DFT results

Ag2SeO3 [P21/c] by HSE06 => volume 15.5 Å³ per atom [experiment: volume 14.53 Å³/atom (diffraction)]
ScMgNi5 [R3m] by r2SCAN => volume 12.8 Å³ per atom